DFT results

Q: What does r2SCAN give for B1 lithium chloride?
A: The electronic permittivity by r2SCAN is 2.84.
When it is measured, the electronic permittivity is 2.78.

Q: What does PBE give for orthorhombic NaCu$_{2}$O$_{3}$ (Cmmm)?
A: The net magnetic moment is 0.00 μB per atom.

Task: estimate the r2SCAN result for rhombohedral ZnHf$_{3}$P$_{2}$N$_{8}$ (R$\bar{3}$m).
Answer: net magnetic moment 0.00 μB per atom

Q: What does r2SCAN give for A-site-ordered perovskite LaCu$_{3}$Mn$_{4}$O$_{12}$?
A: The largest atomic moment is 2.73 μB, the magnetisation is 0.60 T, the size of the spin polarisation at Fermi level is 100 % and the lead of parallel spins over the best other order is 33 meV per magnetic atom.

Q: What does PBE give for hexagonal Li$_{6}$Cu$_{3}$Ga (P$\bar{6}$m2)?
A: The volume is 15.7 Å³ per atom.

Task: estimate the HSE06 result for orthorhombic Ba$_{2}$RhH$_{5}$ (Pmn2$_{1}$).
Answer: calculated least direct gap 1.37 eV

Q: What does PBE give for KMnSb (P4/nmm)?
A: The density is 4.08 g/cm³, the energy above competing phases is 58 meV/atom and the cohesive energy is 2.73 eV/atom.

Task: estimate the r2SCAN result for monoclinic TaTe$_{2}$Br$_{6}$ (C2/m).
Answer: density 4.23 g/cm³, energy above competing phases 7 meV/atom and cohesive energy 3.05 eV/atom

Q: What does r2SCAN give for ScTa4N5 (R-3m)?
A: The density is 13.02 g/cm³, the energy above competing phases is 34 meV/atom, the cohesive energy is 7.51 eV/atom and the states at Fermi level is 0.04 per eV per atom.

Task: estimate the r2SCAN result for calcite-type gallium orthoborate (R$\bar{3}$c).
Answer: volume 8.6 Å³ per atom
Experiment gives it a volume of 8.53 Å³/atom (100 K, diffraction).

Task: estimate the HSE06 result for beta-LiRhO$_{2}$.
Answer: calculated band gap 3.37 eV

Q: What does r²SCAN+rVV10 give for orthorhombic iron(III) oxyfluoride (Pmmn)?
A: The net magnetic moment is 0.00 μB per atom.

Task: estimate the r2SCAN result for hexagonal BeMoN$_{2}$ (P6$_{3}$mc).
Answer: volume 8.8 Å³ per atom

Task: estimate the r2SCAN result for orthorhombic beryllium carbonate (Fddd).
Answer: net magnetic moment 0.00 μB per atom

Task: estimate the HSE06 result for aluminium nitride.
Answer: volume 10.4 Å³ per atom
Experimentally, it has a volume of 10.43 Å³/atom (diffraction).

Task: estimate the PBE result for orthorhombic YRe$_{2}$B$_{6}$ (Immm).
Answer: volume 10.1 Å³ per atom